Calculated properties

1. TlInP2 (space group Cm), Cd substituting for In, under -2% of biaxial strain in the (11-20) plane ({110} on the underlying cubic axes), 1 in 9: r²SCAN substitutional energy 1.0 eV
2. thortveitite-type indium disilicate: SevenNet-l3i5+D3(BJ) (machine-learned potential) V/N 12 Å^3/atom [expt.: volume 11.89 Å³/atom (300 K, diffraction)]
3. CoPtCu (space group P3m1): SevenNet-l3i5 (machine-learned potential) C44 55.58 GPa, νH 0.378, longitudinal sound speed in the polycrystalline material 5.064 km/s, polycrystalline transverse sound velocity 2.243 km/s, Debye temperature from elastic constants 321.9 K
4. Al4AsP3 (space group Cm, monoclinic): GFN1-xTB (tight binding) V/N 21 Å^3/atom
5. Pd3RhCoFe5 (space group P4mm, tetragonal): r2SCAN+rVV10 density of states N(E) averaged over approximately EF ± 0.4 eV 0.666 states/eV per atom, spin polarisation near the Fermi level -57.45 %, largest single-site spin moment (m_max) 3.339 μB
6. SrSi2 (space group I41/amd): GGA-PBE density of states N(E) averaged over approximately EF ± 0.4 eV 0.284 states/eV per atom
7. Hg3Cd3S2Se4 (space group P3m1, trigonal), neutral mercury monovacancy (site 1 of 3), 36-atom cell, from the pure elements: MACE-MPA-0+D3(BJ) (machine-learned potential) ΔEf 1.9 eV
8. B19 WIr (space group Pmma), (001) surface, 14.6 Å film: GGA-PBE density of states N(E) averaged over approximately EF ± 0.2 eV 0.804 states/eV per atom
9. Cd3TeSSe (space group Cm, monoclinic): PBE+D3(BJ) hole conductivity effective mass (directional harmonic mean) 0.184 m_0, mixing energy relative to Cd3S2Se and Cd3Te2Se in the Cm structure 9.621 meV per atom
10. MoPt2-type Pt2V, (010) face, 7.6 Å film: GGA-PBEsol density of states N(E) averaged over approximately EF ± 0.2 eV 1.125 states/eV per atom
11. Hg2SSe (space group P3m1, trigonal), chlorine replacing selenium (site 2 of 3), 1 in 9: GGA-PBE substitutional energy -0.4 eV
12. CsCl-type SiCo (space group Pm-3m), (110) surface, 17.7 Å film: GGA-PBE calculated bandgap energy 0.0 eV
13. Ba2HF3 (space group R3m), (11-20) surface, 6.6 Å film: PBE0@PBE EA 0.4 eV
14. NiPtTe2 (space group R3m, rhombohedral), (11-20) face, 7.8 Å film: DFT-LDA surface energy σ 1.0 J/m2
15. FeMnNi2 (space group P4/mmm, tetragonal), (110) face, 3.7 Å film: MEAM (force field) surface energy σ 1.9 J/m2
16. orthorhombic dicalcium silicide, sodium replacing calcium (4-fold site), 1 in 16: GGA-PBEsol unit-cell edge length a 7.258 Å, lattice constant b 4.808 Å, lattice parameter c 8.998 Å, average nearest-neighbor distance at the 4-coordinate dopant site 3.025 Å, change in cell volume per atom -1.490 %